First-principles data

PET-MAD-S 1.6 (machine-learned potential) gives B4 In2 P1 Sb5 (P3m1) a heat of formation of 0.29 eV/atom.
rev-vdW-DF2 predicts that Fe4 Si4 U1 (I4/m) (remark: not the ground state) has a N(E) within ~0.2 eV of E_F of 1.126 states/eV per atom, a spin polarization near E_F of 42.73 % and a maximum spin magnetic moment on a single atom of 1.537 Bohr magnetons.
OFR2 gives Al2 Fe7 (P-3m1) (at a pressure of 10 GPa) a N(E) within ~0.2 eV of E_F of 0.749 states/eV per atom, a spin polarization near E_F of -20.70 % and a maximum spin magnetic moment on a single atom of 2.256 Bohr magnetons.
AM05 predicts that Ag4 Ge2 S4 Se1 Te1 (Cm) ((001) biaxial strain, ε_∥ = +2%, ε_⊥ = 0) has a m_e* of 0.09 m0.
r²SCAN gives strontium pyrotantalate (Cmc21) (+0.75% strain applied along the [010] axis) a V/N of 14.2 Å³ per atom. When unstrained Sr2Ta2O7 (Cmc21) is measured, the volume is 13.84 Å³/atom (diffraction).
HSE06+BSE gives Pb3Sc4O9 (R3) an index of refraction at 589 nm (excitons included) of 2.591.
GGA-PBEsol predicts that Ag1 Li1 Sc2 (Cmcm) has a heat of formation of -0.08 eV/atom.
SevenNet-0 (machine-learned potential) gives Ge6 S1 Se6 Sn1 (R3m) an elastic stiffness coefficient c44 of 3.55 GPa, a ν_VRH of 0.400, a longitudinal sound speed in the polycrystalline material of 2.632 km/s, a transverse sound velocity v_t of the polycrystalline aggregate of 1.073 km/s and an elastic-constant Debye temperature T_D of 123.2 K.